{"compound": "CuCoFe₂", "space_group": "Pmmm", "method": "PBEsol", "magnetic moment per atom [μ_B/atom]": 1.6}
{"compound": "BiPd₂As", "space_group": "P6̄m2", "method": "PBE", "Debye temperature (elastic) [K]": 143.8}
{"compound": "ErLiSe₂", "space_group": "R3̄m", "method": "PBEsol", "ρ [g/cm³]": 6.299, "mean distance to the closest neighbouring atom [angstrom]": 2.791, "a-axis length [angstrom]": 4.015, "c-axis length [angstrom]": 18.82, "average distance from the Er site to its 6 nearest neighbors [angstrom]": 2.815}
{"compound": "Ga5PAs2Sb2", "space_group": "R3m", "method": "r2SCAN", "formation enthalpy [eV/atom]": -0.3}
{"compound": "MoW", "space_group": "Cmme", "system": "at p = 6 GPa", "method": "PBEsol", "lowest zone-center optical phonon frequency (negative if imaginary) [cm^-1]": 107.6}
{"compound": "Ni₅Ca", "space_group": "P6/mmm", "method": "PBE", "bulk elastic modulus [GPa]": 126}
{"compound": "ScSbGe₂Te₂", "space_group": "P4mm", "system": "+0.5% equibiaxial strain in (001)", "method": "PBEsol", "strain component in the direction normal to (001) [%]": -0.439}
{"compound": "Os₄EuP₁₂", "space_group": "Im3̄", "method": "PBE+U", "magnetic moment per atom [μ_B/atom]": 0.4}
{"compound": "InY₅N₆", "space_group": "C2/m", "system": "using the Sc₅InN₆ cell parameters", "method": "PW91", "theoretical bandgap [eV]": 0.6}
{"compound": "SnGeTe₂", "space_group": "R3̄m", "method": "PBE", "formation enthalpy [eV/atom]": -0.2}
{"compound": "PtS", "space_group": "P42/mmc", "system": "+0.75% biaxial strain in the (001) plane", "method": "GFN1-xTB (tight binding)", "remark": "doubtful: it relaxed to a cell whose proportions differ from the given one's by over 8%; without LO-TO splitting", "maximum zone-center phonon frequency (no LO-TO splitting) [cm^-1]": 372}
{"compound": "ZnCd₂S₂Se", "space_group": "P3m1", "system": "under uniaxial strain of +2.4% in the [112̄0] direction", "method": "PBE", "energy difference ΔE with respect to the unstrained lattice [meV per atom]": 2.246, "applied uniaxial stress (σ > 0 for tension) [GPa]": 1.281}
{"compound": "TiZrO₄", "space_group": "Cmmm", "system": "+1% equibiaxial strain in (001)", "experiment": "unstrained TiZrO4 (alloy, Pbcn): band gap 3.65 eV (diffuse reflectance at room temperature)", "method": "PBEsol", "theoretical bandgap [eV]": 2.0}
{"compound": "Ru₆GeSi₂", "space_group": "P6̄2m", "method": "MACE-MPA-0 (machine-learned potential)", "remark": "without LO-TO splitting", "maximum zone-center phonon frequency (no LO-TO splitting) [cm^-1]": 417}
{"compound": "SiO₂", "space_group": "P1", "system": "-3.6% (001) biaxial strain, out-of-plane dimension fixed", "method": "Vashishta (force field)", "energy difference ΔE with respect to the unstrained lattice [meV per atom]": 8.641, "average in-plane stress (σ_xx + σ_yy)/2 (tensile > 0) [GPa]": -2.427}
{"compound": "HfTi₂Sr₃O₉", "space_group": "P4/mmm", "system": "+1.5% equibiaxial strain in (001)", "method": "PET-OMat-S (machine-learned potential)", "energy difference ΔE with respect to the unstrained lattice [meV per atom]": 6.243, "average in-plane stress (σ_xx + σ_yy)/2 (tensile > 0) [GPa]": 4.963}
{"compound": "2H-WSe₂", "system": "+0.8% equibiaxial strain in (0001)", "method": "PBE+D3(BJ)", "strain component in the direction normal to (0001) [%]": -0.304}
{"compound": "CuAuSn8", "space_group": "C222", "method": "PBE", "remark": "doubtful", "D(E) averaged from about 0.2 eV below to about 0.2 eV above E_F [states/eV per atom]": 0.487}
{"compound": "Ir₃PtGeSi₃", "space_group": "Pm", "method": "PBEsol", "ρ [g/cm³]": 13.18, "mean distance to the closest neighbouring atom [angstrom]": 2.416, "a-axis length [angstrom]": 5.492, "unit cell dimension b [angstrom]": 3.453, "c-axis length [angstrom]": 6.172, "lattice angle β of the conventional cell [deg]": 90.43}
{"compound": "Hg2Si2S3Te3", "space_group": "C2/m", "method": "rev-vdW-DF2", "remark": "doubtful", "D(E) averaged from about 0.2 eV below to about 0.2 eV above E_F [states/eV per atom]": 0.347}
{"compound": "ScFeLa₂O₆", "space_group": "P4/mmm", "system": "using the La₂FeAlO₆ cell parameters", "method": "LDA", "magnetic moment per atom [μ_B/atom]": 0.2}
{"compound": "KCsTeCl₆", "space_group": "F4̄3m", "system": "under uniaxial strain of -1% in the [110] direction", "method": "PBEsol", "remark": "doubtful", "electron band mass [m0]": 0.65}
{"compound": "Hf2SnGeO8", "space_group": "Immm", "system": "-1.6% biaxial strain in the (001) plane", "method": "r2SCAN+rVV10", "average volume per atom [Å3/atom]": 11}
{"compound": "PbTi2HfO6", "space_group": "R32", "method": "SevenNet-0 (machine-learned potential)", "remark": "without LO-TO splitting", "maximum zone-center phonon frequency (no LO-TO splitting) [cm^-1]": 581}